DFT results

formula	theory	volume [Å³ per atom]	observed
chalcopyrite silver aluminium diselenide	r2SCAN meta-GGA	24.6	volume 23.83 Å³/atom (diffraction)